Q: What does DFT-r2SCAN give for FeNi3Si8 (space group Cmmm, #65)?
A: The V/N is 12.8 Å³ per atom.

Q: What does DFT-PBEsol give for NbWAl10 (space group P312, #149)?
A: The V/N is 15.6 Å³ per atom.

Task: estimate the DFT (LDA) result for NaAgO (space group F-43m, #216).
Answer: V/N 13.9 Å³ per atom
Experimentally, NaAgO (I-4m2) has a volume of 17.37 Å³/atom (diffraction).

Q: What does PET-OMAD-S (machine-learned potential) give for K2ZrMoSe6 (space group P4/mmm, #123) (under 6 GPa)?
A: The V/N is 24.3 Å³ per atom.

Task: estimate the PET-MAD-S 1.6 (machine-learned potential) result for Pt2CuAu (space group Fm-3m).
Answer: V/N 15.2 Å³ per atom

Task: estimate the AM05 result for SrZrN2 (space group R-3m, #166).
Answer: V/N 14.4 Å³ per atom

Q: What does PET-MAD-S 1.6 (machine-learned potential) give for Mg4STe3 (space group P-4m2, #115)?
A: The V/N is 30.6 Å³ per atom.

Task: estimate the DFT-PBEsol result for MnFePtNi5 (space group Immm, #71).
Answer: V/N 11.4 Å³ per atom

Task: estimate the PET-OMAD-S (machine-learned potential) result for Ag3Al5 (space group P4/mmm, #123).
Answer: V/N 16.2 Å³ per atom

Q: What does DFT-PBE give for Y2VN2O2 (space group P-6m2) (at 2.5 GPa)?
A: The V/N is 12.9 Å³ per atom.

Task: estimate the PET-OMAD-S (machine-learned potential) result for Hf5Al2C3 (space group R-3m) (at 4 GPa).
Answer: V/N 15.1 Å³ per atom

Q: What does PET-OMat-S (machine-learned potential) give for MgSnTa2O8 (space group Amm2, #38) (-0.5% equibiaxial strain in (010))?
A: The V/N is 14.0 Å³ per atom.

Q: What does PET-OMat-S (machine-learned potential) give for Na3NbS4 (space group I-43m, #217)?
A: The V/N is 23.4 Å³ per atom.

Q: What does WC give for SnPb2S3 (space group Immm) (+4.5% biaxial strain in the (001) plane)?
A: The V/N is 26.3 Å³ per atom.

Q: What does DFT-PBE give for barium hexafluoroplatinate (BaPtF6) (space group R-3, #148)?
A: The V/N is 18.3 Å³ per atom.

Q: What does MACE-MPA-0 (machine-learned potential) give for Hg3ZnS2Se2 (space group P3m1, #156)?
A: The V/N is 27.1 Å³ per atom.

Task: estimate the DFT (LDA) result for Ta2Mo2O11 (space group R-3m, #166) (under 8 GPa).
Answer: V/N 12.5 Å³ per atom

Q: What does DFT-PBEsol give for CoRuGeSi (space group P4mm, #99)?
A: The V/N is 12.7 Å³ per atom.

Task: estimate the PET-OMAD-S (machine-learned potential) result for Cd4HgS5 (space group P3m1, #156) (uniaxial strain ∥ [0001]: -0.8%).
Answer: V/N 24.8 Å³ per atom

Q: What does rev-vdW-DF2 give for beta-Hg2MoO4 (space group P21/c) (+0.8% uniaxial strain along [001])?
A: The V/N is 18.2 Å³ per atom.

Q: What does DFT-r2SCAN give for HgPbSe2 (space group P3m1, #156)?
A: The V/N is 34.4 Å³ per atom.

Task: estimate the DFT-r2SCAN result for Zr3Al3C5 (space group P6_3/mmc, #194).
Answer: V/N 12.2 Å³ per atom

Task: estimate the DFT (LDA) result for MoSiC2 (space group P3m1, #156).
Answer: V/N 11.2 Å³ per atom

Q: What does DFT-PBEsol give for Na4SeSO8 (space group F222) (-2.4% uniaxial strain along [100])?
A: The V/N is 13.2 Å³ per atom.